LaAgO2 in R-3m; r2SCAN (remark: doubtful); directionally averaged hole effective mass (harmonic mean) 2.636 m0
ordered In0.5Al0.25Ga0.25As0.5P0.5 in Pmm2, m/n superlattice, m = 1, n = 1; PBE; directionally averaged hole effective mass (harmonic mean) 0.134 m0
NaBiTe2 in I41/amd; AM05 (remark: doubtful); directionally averaged hole effective mass (harmonic mean) 0.675 m0
AgCsO in Cmcm; PBE; directionally averaged hole effective mass (harmonic mean) 0.776 m0
ScGaO3 in P63/mmc; r2SCAN; directionally averaged hole effective mass (harmonic mean) 1.074 m0
wurtzite GaN in P63mc; GLLB-SC; directionally averaged hole effective mass (harmonic mean) 0.400 m0 [experiment: hole mass = 0.8 m_e (hexagonal, 300 K)]
GeZnO2 in P4mm; rev-vdW-DF2 (remark: doubtful); directionally averaged hole effective mass (harmonic mean) 0.882 m0
PtSnSe2S2 in Cm, m/n superlattice, m = 1, n = 1; LDA (remark: doubtful: the gap is so narrow that the bands may be inverted); directionally averaged hole effective mass (harmonic mean) 0.413 m0
AlGaScBP4 in P1, m/n superlattice, m = 2, n = 2; PBE; directionally averaged hole effective mass (harmonic mean) 0.753 m0
AlBNAs in P3m1; PBEsol; directionally averaged hole effective mass (harmonic mean) 0.314 m0
AsSI in Pnma; r2SCAN+D3(BJ); directionally averaged hole effective mass (harmonic mean) 0.522 m0
2H delafossite AlCuO2; PBEsol (remark: doubtful); directionally averaged hole effective mass (harmonic mean) 4.910 m0 [experiment: AlCuO2 (delafossite 3R, R-3m): hole mass = 0.6 m_e (single crystal, in the basal plane, 300 K, ARPES)]